Computed values

Formula; Symmetry; System; Theory; Remark; Result; expt.
ordered Sn0.5Ge0.5O; P4/nmm; +1.5% biaxial strain in the (001) plane; DFT (LDA); -; mean atomic volume 15.2 Å3/atom; -
intermetallic AuPdSn2; P-3m1; on the lattice of AuCuSn2; DFT (LDA); -; "density of states within about 0.2 eV of the Fermi energy 0.475 states/eV per atom; Fermi velocity averaged over the Fermi surface 7.958 10⁵ m/s"; -
vanadium tungsten oxide VWO4; Pc; -; DFT-PBE; -; enthalpy of formation -2.02 eV atom⁻¹; -
magnesium cadmium zinc oxide MgCdZnO3; P3m1; -0.75% uniaxial strain along [1-100]; DFT-PBE; without LO-TO splitting; highest-frequency Γ mode without LO–TO splitting 510 cm-1; -
tantalum niobium carbide Ta2Nb5C7; C2/m; C2/m order with 48% unlike pairs; DFT-PBE; -; "density of states within about 0.4 eV of the Fermi energy 0.350 states/eV per atom; relative energy vs. the C2/m ordering with 33% heteroatomic pairs -0.905 meV atom⁻¹"; -
niobium molybdenum nitride NbMoN2; R-3m; -; PET-OMat-S (machine-learned potential); -; wavenumber of the lowest-lying optical phonon at the Brillouin zone centre (negative if imaginary) -242.3 cm-1; -
CO2; P6222; -; HSE03; -; calculated minimum direct band gap 8.357 eV; -
ordered Hf0.75Ti0.25O2; P-4m2; at 12 GPa; DFT-PBE; -; calculated VBM–CBM gap 2.37 eV; -
MoS2; -; sheet, +2.4% biaxial strain in its plane; GLLB-SC; -; calculated VBM–CBM gap 1.82 eV; -
ordered InTe0.25Se0.5S0.25; -; freestanding sheet; DFT-PBEsol; -; calculated minimum direct band gap 1.289 eV; -
LaN2OTa; Fmmm; +2% uniaxial strain along [010], other dimensions held; HSE06@PBE; -; calculated minimum direct band gap 1.840 eV; unstrained LaN2OTa (alloy, Imma): band gap = 2.0 eV (optical measurement)
WMoTe4; -; sheet; DFT-PBEsol; -; conduction band minimum below the vacuum level 3.68 eV; -
intermetallic CuIr; P-6m2; -; DFT-PBEsol; without LO-TO splitting; highest-frequency Γ mode without LO–TO splitting 248 cm-1; -
gold copper antimonide AuCu3Sb4; P2/m; -; PW91; -; density of states within about 0.2 eV of the Fermi energy 0.435 states/eV per atom; -
lithium niobium sulfide LiNbS2; P3m1; -; SevenNet-0 (machine-learned potential); -; "G_VRH 23.70 GPa; Hill Young's modulus EH 63.83 GPa; largest normal-mode wavenumber at the simulation cell's Brillouin-zone center 379.3 cm-1; energy relative to the ordered P63/mmc structure 176.4 meV atom⁻¹; polycrystalline Poisson's ratio ν (Hill average) 0.347; speed of sound (longitudinal, polycrystalline) 4.909 km/s"; -
1T-PtSe2; P-3m1; -3% uniaxial strain along [1-100]; DFT (LDA); -; mean atomic volume 19.0 Å3/atom; unstrained PtSe2 (P-3m1): volume = 20.18 Å³/atom (diffraction)
TeSe2; P43212; +1% biaxial strain in the (110) plane; HSE03; doubtful: the step to a band edge, which was taken from another method's bands, may not hold here; calculated minimum direct band gap 1.377 eV; -
ordered ScIn0.5Ga0.5O3; Cm; +1.5% uniaxial strain along [010], other dimensions held; DFT-PBE; -; calculated VBM–CBM gap 2.96 eV; -
ordered SnHf0.5Zr0.5O3; P4/mmm; -; MACE-MPA-0 (machine-learned potential); without LO-TO splitting; highest-frequency Γ mode without LO–TO splitting 745 cm-1; -
intermetallic HfTaMo2; P4/mmm; -; DFT-PBEsol; without LO-TO splitting; highest-frequency Γ mode without LO–TO splitting 211 cm-1; -
tin selenide Sn3Se2; P21/m; on the lattice of Sn3Te2; DFT-HSE06; doubtful: the step to a band edge, which was taken from another method's bands, may not hold here; calculated VBM–CBM gap 0.37 eV; -
Al3PAs2; Imm2; -; DFT-PBE; -; wavenumber of the lowest-lying optical phonon at the Brillouin zone centre (negative if imaginary) 95.96 cm-1; -
manganese rhodium nickel silicide MnRhNiSi; F-43m; -; DFT-PBEsol; -; "density 8.368 g cm⁻³; mean distance to the closest neighbouring atom 2.507 Å; lattice parameter a 5.791 Å; mean distance d_avg of the 8 nearest atoms from the Si site 2.507 Å"; -
strontium calcium molybdenum oxide Sr2CaMoO6; I4/m; -; PET-OMAD-S (machine-learned potential); -; wavenumber of the lowest-lying optical phonon at the Brillouin zone centre (negative if imaginary) -85.52 cm-1; -
fluorite CdF2; Fm-3m; +2.4% biaxial strain in the (111) plane; GW (G0W0 from LDA); -; calculated minimum direct band gap 6.202 eV; unstrained CdF2 (Fm-3m): smallest direct gap = 8.7 eV
barium zirconium lead oxide Ba2ZrPbO6; P4/mmm; +3% uniaxial strain along [001]; DFT-PBEsol; -; strain averaged over the two transverse directions -0.604 %; -
intermetallic NbW2Mo2; Fmmm; -1% uniaxial strain along [100]; PET-MAD-S 1.6 (machine-learned potential); -; mean atomic volume 16.2 Å3/atom; -
ordered ZnSe0.5Te0.5; P3m1; -; DFT-PBE; -; mean atomic volume 26.4 Å3/atom; -
tungsten rhenium oxide W2ReO9; P-3m1; +2.4% biaxial strain in the (0001) plane, other dimensions held; DFT-PBEsol; doubtful; E_strained − E_unstrained 24.41 meV atom⁻¹; -
Hf2NiCu; Amm2; +1.6% biaxial strain in the (010) plane; LDA (VWN); -; Fermi velocity averaged over the Fermi surface 2.139 10⁵ m/s; -
hafnium nickel silicide HfNiSi; F-43m; -; PW91; without LO-TO splitting; highest-frequency Γ mode without LO–TO splitting 307 cm-1; -
Cu6TeSe5; P3m1; -; DFT-PBE; -; enthalpy of formation -0.12 eV atom⁻¹; -